Benchmark for C8H8N2O3 (P-1)

Volume: calculated: r²SCAN+rVV10 9.07 Å³/atom | lab: 9.53 Å³/atom (130 K, diffraction)